monoclinic BiScNa2Se2S2 (#10), +1.5% biaxial strain in the (001) plane | DFT (r2SCAN) | volume 24.0 A^3/atom
rhombohedral AlTiO3 (#148) | DFT (PBEsol) | volume 9.6 A^3/atom
stannite SnCdCu2Se4 (#121), -3% uniaxial strain along [100] | BEEF-vdW | volume 26.0 A^3/atom; vs measured: unstrained SnCdCu2Se4 (I-42m): volume 24.26 Å³/atom (diffraction)
hexagonal CdS | SevenNet-0 (machine-learned potential) | volume 26.3 A^3/atom; vs measured: volume 25.12 Å³/atom (diffraction)
Sn2TiS2Se4 (P3m1) | r2SCAN+D3(BJ) | volume 23.8 A^3/atom
trigonal BiRh3Mn2 (#164) | DFT (PBEsol) | volume 15.2 A^3/atom
monoclinic InTlP2S6 (#4) | hybrid DFT (HSE06) | volume 27.1 A^3/atom
rhombohedral Bi4In4KRb3H4 (#160) | DFT (r2SCAN) | volume 32.0 A^3/atom
monoclinic In2Si2O7 (#12), -4.5% biaxial strain in the (010) plane | DFT (r2SCAN) | volume 11.6 A^3/atom; vs measured: unstrained In2Si2O7 (C2/m): volume 11.89 Å³/atom (300 K, diffraction)
beta-BiI | DFT-LDA | volume 36.7 A^3/atom; vs measured: volume 39.78 Å³/atom (diffraction)
tetragonal YCaSeS (#99) | DFT (r2SCAN) | volume 23.2 A^3/atom
triclinic ordered Ta0.25Nb0.75P2 (#1), +1.2% biaxial strain in the (001) plane | GAM (remark: doubtful: it relaxed to a cell whose proportions differ from the given one's by over 8%) | volume 15.0 A^3/atom